Simulation summary

Formula	Symmetry	System	Functional	Remark	Result	experiment
Li2PNO6	R32	Pt substituting for Li, 12.5% Pt	r2SCANh	-	calculated E_LUMO − E_HOMO 0.000 eV; total spin moment ms of the cell 1 Bohr magnetons; largest on-site spin moment 0.863 Bohr magnetons	-
beta-Li2SO4	P21/c	-	DFT-r2SCAN	-	a-axis length 8.442 angstrom; lattice parameter b 4.946 angstrom; D_calc 2.236 g/cm³; average nearest-neighbor distance ⟨dNN⟩ 1.604 angstrom; β (conventional cell) 107.7 °; shortest nearest-neighbor distance 1.478 angstrom	a = 8.474 Å (diffraction, on the paper's own axes), density 2.2 g/cm³
orthorhombic ordered Zr0.25Ti0.75NCl	No. 35	free-standing 2D crystal, 1-layer	DFT (LDA)	doubtful	IP 6.77 eV	-
Sn2GeSeTe2	P3m1	-	optB86b-vdW	-	hole effective mass (harmonic mean over directions) 0.262 m₀	-
InGa2AlP4	Amm2	-	DFT-PBEsol	-	CBM effective mass 0.19 m₀	-
tetragonal NbP	No. 109	(110) surface, 7.0 Å thick film	TPSS	doubtful: it includes the strain energy of another functional's geometry	surface energy σ 2.32 J/m^2	-
triclinic ordered ZnSn0.25Ge0.25Si0.5N2	No. 1	-	DFT (LDA)	doubtful: it includes the strain energy of another functional's geometry	excess enthalpy over a mechanical mixture of Pc Zn2GeSiN4 and Pc Zn2SnSiN4 0.854 meV/atom	-
orthorhombic ordered W0.5Mo0.5Ge0.5Si1.5	No. 38	-	DFT-PBEsol	-	wavenumber of the lowest-lying optical phonon at the Brillouin zone centre (negative if imaginary) 166.4 cm⁻¹	-
monoclinic La2Pt3AuSn2Si2	No. 5	-	PET-OMat-S (machine-learned potential)	-	formation enthalpy -0.78 eV atom⁻¹	-
hexagonal CaIn2As2	No. 194	neutral Li interstitial defect (Li_{i}), 30-atom supercell, elemental reference states	RPBE	doubtful: it includes the strain energy of another functional's geometry	defect formation enthalpy ΔHf 0.21 eV	-
PtSSe	P3m1	-	rev-vdW-DF2	doubtful	average DOS within approximately ±0.2 eV of the Fermi level 0.141 states/eV per atom	-
AuCuFe2Bi2	-	film, in (001) orientation,, approximately 8 Å thick, with P on the outermost Bi sites	DFT-PBEsol	-	average DOS within approximately ±0.2 eV of the Fermi level 1.228 states/eV per atom; electron spin polarization in an energy window around EF -78.21 %; largest on-site spin moment 3.065 Bohr magnetons	-
C15 ZrV2	No. 227	-	LAK	-	average DOS within approximately ±0.4 eV of the Fermi level 1.880 states/eV per atom	-
hcp Ru	No. 194	substitutional Co (Co_{Ru}), 2.78% Co doping	DFT-PBE	-	electron spin polarization in an energy window around EF -0.40 %	-
Au2PbP2	Cmcm	Si substituting for Pb, 1 in 6	DFT-PBEsol	-	average DOS within approximately ±0.4 eV of the Fermi level 0.304 states/eV per atom	-
orthorhombic TiMo	No. 65	-	DFT-r2SCAN	-	average DOS within approximately ±0.2 eV of the Fermi level 1.118 states/eV per atom; average band velocity magnitude at EF 4.593 10⁵ m/s	-